| compound | symmetry | functional | result | experiment |
|---|---|---|---|---|
| BeP2O6 | Fdd2 | r2SCAN | electronic permittivity by r2SCAN 2.32 | - |
| KCu2(SO4)2(OH)·H2O | Cm | r2SCAN+rVV10 | volume 10.3 Å³/atom | - |
| SrYCuCoO5 | P4mm | r2SCAN+rVV10 | magnetic moment 0.00 μB/atom | - |
| Cu2Al3AsSe4 | P-4m2 | r2SCAN | computed band gap 1.25 eV | - |
| PdCr2O4 | P-1 | r2SCAN | density 5.86 g/cm³; cohesive energy 5.02 eV/atom | - |
| LiNiCoF6 | P42nm | r2SCAN | density 4.17 g/cm³; energy above competing phases -6 meV/atom; cohesive energy 4.25 eV/atom | - |
| Ni2InRuO6 | R3 | r2SCAN+U | largest atomic moment 1.65 μB; magnetisation 0.11 T; lead of parallel spins over the best other order -89 meV per magnetic atom | - |
| KNaOs2O6 | Imma | r2SCAN | volume 13.5 Å³/atom | - |
| LaY3I6 | Cm | r2SCAN+rVV10 | volume 37.8 Å³/atom | - |
| RbLa3O4Br2 | P4/mmm | r2SCAN | magnetic moment 0.00 μB/atom | - |
| Y2Fe2B2C | C2/m | r2SCAN | formation energy -0.39 eV/atom | - |
| NbON | I41md | r2SCAN | volume 13.2 Å³/atom | NbON (P21/c): volume 10.65 Å³/atom (diffraction) |
| Hg2GeTe4 | I-4 | HSE06 | computed least direct gap 0.79 eV; computed band gap with spin-orbit coupling 0.49 eV | band gap 0.4 eV (polycrystal, Goldsmid-Sharp estimate from the measured Seebeck maximum) |
| HSi2O3Br | R3 | rev-vdW-DF2 | computed excess of a free layer's least direct gap over its band gap 0.00 eV; depth of a free layer's highest filled level below the vacuum's 7.27 eV; step in the vacuum level across a free layer 0.72 eV; computed excess of a free layer's band gap over the crystal's 0.08 eV; net moment of a free layer 0 μB per nm² | - |
| Mn3F8 | P-1 | r2SCAN+U | density 3.80 g/cm³; energy above competing phases 35 meV/atom | - |
| Na11Pt2Au7 | C2/m | r2SCAN | density 8.06 g/cm³; cohesive energy 2.66 eV/atom; states at Fermi level 0.29 per eV per atom | - |